Simulation summary

When USbTe in P4/nmm is calculated with DFT-PBEsol, the D(E) averaged from about 0.2 eV below to about 0.2 eV above EF is 2.431 states/eV per atom, the spin polarization around the Fermi energy is 88.63 % and the max. atomic spin moment ms is 2.294 μB. Measurements on USbTe (P4/nmm) find an ordered moment of 1.93 μB (tetragonal P4/nmm, single crystal, for U, magnetization). We ran DFT-HSE06 on MnGa₁₂ (001) in #204 (film thickness 7.5 Å) (remark: doubtful) and found that its D(E) averaged from about 0.2 eV below to about 0.2 eV above EF is 0.314 states/eV per atom.